Calculated properties

crystal; space group; system; measured; theory; remark; result
gallium(II) sulfide (GaS); Pnnm; +2% [100] uniaxial strain; unstrained GaS (P63/mmc): smallest direct gap 2.8 eV (298 K, approximate one-photon absorption edge); WC; -; calculated smallest direct gap 1.858 eV
sodium lithium strontium phosphide Na2Li2SrP2; R-3m; -; -; PET-MAD-S 1.6 (machine-learned potential); -; volume 20.9 A^3/atom
Ti2Ru3PtAl2 intermetallic; P4/mmm; -; -; optB88-vdW; -; DOS within ~0.2 eV of E_F 0.279 states/eV per atom
cobalt nickel silicide CoNi3Si8; Pm-3m; -0.75% [110] uniaxial strain; -; SCAN; -; DOS within ~0.4 eV of E_F 0.149 states/eV per atom
Al2Si2S5O; Cm; -; -; PBEsol; -; "S-wave velocity of the polycrystalline material 4.180 km/s; Debye characteristic temperature from elastic data 533.7 K"
Fe2RuZn3 intermetallic; P4/mmm; -; -; SevenNet-l3i5 (machine-learned potential); doubtful: it relaxed to a cell whose proportions differ from the given one's by over 8%; lowest zone-center optical phonon frequency (negative if imaginary) 95.46 cm-1
titanium iridium germanide TiIrGe; P-6m2; -1.5% [0001] uniaxial strain; -; HSE06; -; "DOS within ~0.2 eV of E_F 0.453 states/eV per atom; mean carrier speed at the Fermi energy 6.159 10⁵ m/s; E(ε) − E(0) 3.036 meV per atom; σ (uniaxial, tension positive) -5.326 GPa"
HfTeSe; C2/m; -; -; LDA; -; DOS within ~0.2 eV of E_F 0.134 states/eV per atom
sodium cerium sulfide NaCeS2; R-3m; at the lattice parameters of NaCeSe2; -; r2SCAN; -; magnetic moment 0.25 μ_B/atom
manganese iron germanide Mn2FeGe; P4/mmm; -; -; PBEsol; -; "density 8.508 g cm⁻³; mean distance to the closest neighbouring atom 2.533 angstrom; lattice parameter a 3.625 angstrom; unit-cell parameter c 3.540 angstrom; average of the 14 shortest interatomic distances from the Ge site 2.686 angstrom"
TiAuZn2 intermetallic; Fm-3m; -; -; HSEsol+SOC; -; volume 14.7 A^3/atom
ScPt2Zn3 intermetallic; P6/mmm; -; -; PBEsol; -; "lowest zone-center optical phonon frequency (negative if imaginary) 33.09 cm-1; basal-plane resistivity due to electron-phonon scattering at 300 K 23.81 μΩ·cm; c-axis ρ_e-ph at 300 K 8.280 μΩ·cm; electron-phonon mass enhancement parameter λ 0.511; electron mean free path λ (300 K) 7.212 nm"
Ga6As5N; P31m; -; -; HSE06; -; "direction-averaged hole mass m_h (harmonic mean) 0.168 m_0; enthalpy of mixing ΔH_mix from the P63mc end members GaN and GaAs 93.47 meV per atom"
magnesium yttrium tin oxide MgY2SnO6; R-3; -; -; DD-RSH-CAM; -; calculated smallest direct gap 7.326 eV
Cu8Ga; I4/mmm; -; -; r2SCAN; -; formation energy -0.04 eV/atom
tantalum tungsten molybdenum phosphide Ta2WMoP4; Pmm2; -; -; WC; doubtful: it includes the strain energy of another functional's geometry; formation energy -0.80 eV/atom
lanthanum scandium indium nitride La5ScIn2N2; I4/mmm; -; -; PBEsol; -; "DOS within ~0.4 eV of E_F 0.584 states/eV per atom; Voigt–Reuss–Hill shear modulus 46.29 GPa; polycrystalline Young's modulus (Hill) 115.4 GPa; highest Γ-point phonon frequency of the simulation cell 411.6 cm-1; polycrystalline Poisson's ratio ν (Hill average) 0.246; longitudinal sound velocity v_l (polycrystalline) 4.510 km/s"
η-Hf3N2; R-3m; -; -; PBEsol; -; "DOS within ~0.2 eV of E_F 0.344 states/eV per atom; Drude plasma energy ħω_p averaged over directions 3.203 eV; ω_p (basal plane) 2.849 eV; Drude ħω_p (c-axis component) 3.813 eV; directionally averaged resistivity–mean free path product 21.51 10⁻¹⁶ Ω m²; ρλ figure of merit for basal-plane transport 24.96 10⁻¹⁶ Ω m²"
orthorhombic Sb2Se3; Pnma; -3% biaxial strain in the (100) plane; unstrained Sb2Se3 (orthorhombic Pbnm, Pnma): highest zone-centre phonon 213.3 cm⁻¹ (single crystal, Raman spectroscopy); rVV10; without LO-TO splitting; ω_max(Γ) 207 cm-1
strontium nickel iodide Sr2NiI6; C2/m; -; -; rVV10; without LO-TO splitting; ω_max(Γ) 199 cm-1
monoclinic scandium oxide; -; -; Sc2O3 (Ia-3): highest zone-centre phonon 669 cm⁻¹ (powder, Raman); r2SCAN; without LO-TO splitting; ω_max(Γ) 686 cm-1
Li2LaScTe4; P2/m; -; -; WC; -; calculated band-gap energy 0.83 eV
AlB2-type ScZn2; -; -; -; LDA; -; volume 16.0 A^3/atom
ruthenium monoboride (RuB); Immm; -; -; MN15-L; -; "DOS within ~0.2 eV of E_F 0.293 states/eV per atom; mean carrier speed at the Fermi energy 6.578 10⁵ m/s"